{"formula": "Bi2O4Zn", "sg": "C2/m", "xc": "r2SCAN+rVV10", "volume [Å³/atom]": 14.7}
{"formula": "InScTe2", "sg": "R-3m", "case": "(0001) slab", "xc": "r2SCAN", "surface energy [J/m2]": 0.14}
{"formula": "perovskite lutetium manganite", "xc": "r2SCAN+U", "largest atomic moment [μB]": 3.34, "magnetisation [T]": 0.85, "lead of parallel spins over the best other order [meV per magnetic atom]": 4.4, "measured": "ordered moment 3.37 μB (for Mn, 8 K, neutron powder diffraction)"}
{"formula": "Ag2HgGeTe2Se2", "sg": "C2", "xc": "r2SCAN+rVV10", "density [g/cm³]": 6.61, "energy above competing phases [meV/atom]": 32, "cohesive energy [eV/atom]": 2.85}
{"formula": "chalcopyrite cadmium silicon arsenide", "case": "temperature: 300, mass of: Cd, mass: 24.3", "xc": "Boltzmann equation in r2SCAN, with Cd's mass set to 24.3", "share of the lattice thermal conductivity that is tunnelling between modes at 300 K by the Boltzmann equation in r2SCAN, with one element's mass changed [%]": 0.67, "share of the heat-carrying phonons' scattering that is by four-phonon collisions at 300 K by the Boltzmann equation in r2SCAN, with one element's mass changed [%]": 14.9, "free path beyond which half of the heat is carried at 300 K by the Boltzmann equation in r2SCAN, with one element's mass changed [nm]": 204.2, "lattice thermal conductivity along a at 300 K by the Boltzmann equation in r2SCAN, with one element's mass changed [W/(m K)]": 17.44, "lattice thermal conductivity along b at 300 K by the Boltzmann equation in r2SCAN, with one element's mass changed [W/(m K)]": 17.44, "lattice thermal conductivity along c at 300 K by the Boltzmann equation in r2SCAN, with one element's mass changed [W/(m K)]": 15.23}
{"formula": "K2MgTe2", "sg": "Ibam", "case": "bands: hse06, direction: fastest, kelvin: 300, field: 100, length: 50, height: 0.22", "xc": "ensemble Monte Carlo (on r2SCAN's valleys corrected by HSE06, with an input set by hand)", "remark": "with an input chosen by hand", "mean velocity of electrons over their first 50 nm at 100 kV/cm [10⁷ cm/s]": 0.83, "electron mobility along the field by Monte Carlo [cm²/(V s)]": 120}
{"formula": "AsRuTe", "sg": "P21/c", "xc": "HSE06", "theoretical least direct gap [eV]": 1.91, "theoretical band gap with spin-orbit coupling [eV]": 1.66, "density [g/cm³]": 8.63, "energy above competing phases [meV/atom]": -36, "measured": "density 8.58 g/cm³ (arsenopyrite type, 298 K, X-ray density)"}
{"formula": "IInO6Pb", "sg": "P312", "xc": "r2SCAN", "volume [Å³/atom]": 15.0}
{"formula": "SeSi2", "sg": "P21212", "case": "temperature: 300", "xc": "r2SCAN+rVV10", "lattice thermal conductivity along c at 300 K by the Boltzmann equation in r2SCAN [W/(m K)]": 2.21}
{"formula": "Mg3In", "sg": "P63/mmc", "xc": "r2SCAN", "formation energy [eV/atom]": -0.11}
{"formula": "HfO4Zn2", "sg": "C2/m", "xc": "AMSET without the carriers' screening of phonons (r2SCAN's bands fitted to HSE06's, with spin-orbit coupling)", "share of polar phonons in the pure crystal's scattering of electrons at 900 K [%]": 98, "ratio of the best axis's peak power factor with electrons at 900 K by AMSET to the worst axis's at that doping": 1.3, "peak power factor with electrons at 900 K by AMSET along the best axis [μW/(cm K²)]": 2.4, "conductivity with 10¹⁹ electrons per cm³ at 900 K by AMSET [S/cm]": 13, "mobility with 10¹⁹ electrons per cm³ at 900 K by AMSET [cm²/(V s)]": 8}
{"formula": "CuS3SrY", "sg": "Pnma", "xc": "r2SCAN+rVV10", "density [g/cm³]": 4.33, "energy above competing phases [meV/atom]": -55, "cohesive energy [eV/atom]": 5.25}
{"formula": "Au2BaS2", "sg": "I41/amd", "xc": "AMSET without the carriers' screening of phonons (r2SCAN's bands fitted to HSE06's, with spin-orbit coupling)", "share of polar phonons in the pure crystal's scattering of electrons at 600 K [%]": 99, "ratio of the best axis's peak power factor with electrons at 600 K by AMSET to the worst axis's at that doping": 1.5, "peak power factor with electrons at 600 K by AMSET along the best axis [μW/(cm K²)]": 8.9, "conductivity with 10¹⁹ electrons per cm³ at 600 K by AMSET [S/cm]": 17, "mobility with 10¹⁹ electrons per cm³ at 600 K by AMSET [cm²/(V s)]": 11}
{"formula": "Li3Mg4Y", "sg": "Im-3m", "xc": "r2SCAN", "formation energy [eV/atom]": 0.07}
{"formula": "AuBa2Ir", "sg": "P21/m", "xc": "r2SCAN, from the Fermi surface", "mean plasma frequency [eV]": 2.49}
{"formula": "Al8CaCu4", "sg": "I4/mmm", "xc": "r2SCAN", "density [g/cm³]": 4.32, "energy above competing phases [meV/atom]": -2, "cohesive energy [eV/atom]": 3.86, "states at Fermi level [per eV per atom]": 0.20}
{"formula": "orthorhombic FeMnP", "sg": "Pnma", "xc": "r2SCAN, for the best-conducting or the mean polarisation", "remark": "above a zero of ε1 at 0.20 eV that is too damped to count", "energy of the lowest plasmon for the best-conducting or the mean polarisation [eV]": 22.78}
{"formula": "AlB2-type manganese diboride", "case": "compare: mixture", "xc": "LDA", "volume in LDA [Å³ per atom]": 7.17, "formation energy in LDA [eV per atom]": -0.284, "largest moment on an atom in LDA [μB]": 1.86, "measured": "volume 7.92 Å³/atom (diffraction), formation enthalpy -63.3 kJ/mol (298 K, solution calorimetry)"}
{"formula": "Sr2SbCl", "sg": "R-3m", "case": "(0001) surface", "xc": "r2SCAN", "ionization potential [eV]": 3.34}
{"formula": "AlCuHg2Te4", "sg": "I-4", "xc": "r2SCAN", "formation energy [eV/atom]": -0.32}
{"formula": "Ag2Au3Zn3", "sg": "Immm", "case": "(112) slab", "xc": "r2SCAN", "surface energy [J/m2]": 0.95}
{"formula": "Cl4MnZn", "sg": "R-3m", "xc": "r2SCAN+U+rVV10", "bulk modulus [GPa]": 26}
{"formula": "CSY2", "sg": "R-3m", "xc": "a calculation of effective masses (r2SCAN on HSE06's structure, without spin-orbit coupling)", "holes' distance to the next band at their edge [eV]": 0.00}
{"formula": "AlH2K", "sg": "Cmcm", "xc": "r2SCAN", "magnetic moment [μB/atom]": 0.00}